formula; symmetry; case; theory; remark; highest optical phonon frequency at Γ [cm-1]; lab value
hexagonal lithium iodate; -; +1.6% biaxial strain in the (0001) plane, other dimensions held; DFT (PBEsol); without LO-TO splitting; 775; unstrained LiIO3 (P63): highest zone-centre phonon = 848 cm⁻¹ (single crystal, E1 polar mode, Raman)
bismuth sulfide iodide; No. 12; -; HSE06+D3(BJ); without LO-TO splitting; 294; BiSI (Pnma): highest zone-centre phonon = 284 cm⁻¹ (film, Raman)
Nb2PtNi; P4/mmm; -; DFT-LDA; without LO-TO splitting; 275; -
Al₄Ni₃Ru; No. 229; -; hybrid DFT (HSE06); without LO-TO splitting; 398; -